Simulation summary

Calculations on Cl<sub>2</sub>Mn<sub>2</sub>PtS<sub>3</sub> [P-3m1] with r²SCAN+rVV10 yield a site magnetic moment (max.) of 4.32 Bohr magnetons, a magnetization of 0.00 T and an energy of the lowest non-ferromagnetic order relative to the ferromagnetic state of -71 meV per magnetic atom.

Calculations on distorted perovskite calcium hafnium sulfide with hybrid DFT (HSE06) yield a calculated minimum direct band gap of 2.32 eV.

With DFT (r2SCAN), we obtain for B<sub>6</sub>MoTi<sub>2</sub> [R-3m] a calculated band-gap energy of 0.00 eV.

Calculations on F<sub>4</sub>N<sub>2</sub>RaV [I-4m2] with r²SCAN+U yield a ΔE<sub>f</sub> of -2.56 eV atom⁻¹.

With hybrid DFT (HSE06), we obtain for CsPaSe<sub>3</sub> [Pnma] a calculated band-gap energy of 2.34 eV.

With r²SCAN+D3, we obtain for Mg(OH)<sub>2</sub>·H<sub>2</sub>O [P2<sub>1</sub>] a calculated minimum direct band gap of 4.99 eV.

Calculations on Ga<sub>2</sub>MgZr<sub>3</sub> [Pmma] with DFT (r2SCAN) yield a mean atomic volume of 19.5 A^3/atom.

Calculations on GdRh<sub>3</sub>Si<sub>2</sub> [P6/mmm] with DFT (r2SCAN) yield a net magnetization of 1.18 μB per atom.

With r²SCAN+U, we obtain for Fe<sub>3</sub>Li<sub>3</sub>Mn<sub>2</sub>O<sub>8</sub> [R-3m] a net magnetization of 0.31 μB per atom.

With DFT (r2SCAN), we obtain for C15 Pt<sub>2</sub>Sr a ρ<sub>calc</sub> of 13.27 g/cm^3, a cohesive energy of the solid of 5.33 eV atom⁻¹ and a DOS(E<sub>F</sub>) of 0.67 per eV per atom. In experiments on it, the density is 13.65 g/cm³ (Cu2Mg type (C15)).

With HSEsol, we obtain for HgMoO4 [I41/a] a calculated band-gap energy of 3.08 eV.

Calculations on BaN<sub>3</sub>W [P2<sub>1</sub>/c] with DFT (r2SCAN) yield a net magnetization of 0.00 μB per atom.

Calculations on Fe<sub>2</sub>O<sub>5</sub>Sr<sub>3</sub> [Immm] with r²SCAN linear response yield a magnon bandwidth from linear-response theory of 71 meV, a Weiss temperature from linear-response exchange parameters of -426 K and a spin-wave velocity v<sub>sw</sub> from linear-response theory of 31.9 km s⁻¹.

Calculations on Fe3Rh [P4/mmm] with DFT (r2SCAN) yield a ΔE<sub>f</sub> of -0.17 eV atom⁻¹.

Calculations on Ba<sub>2</sub>FeO<sub>6</sub>W [P4mm] with r²SCAN+U yield a mean atomic volume of 13.9 A^3/atom. When Ba2FeO6W (I4/mmm) is measured, the volume is 13.38 Å³/atom (diffraction).

Calculations on rock-salt cobalt(II) oxide [Fm-3m] with hybrid DFT (HSE06) yield an E<sub>g</sub> (HSE06) of 3.48 eV.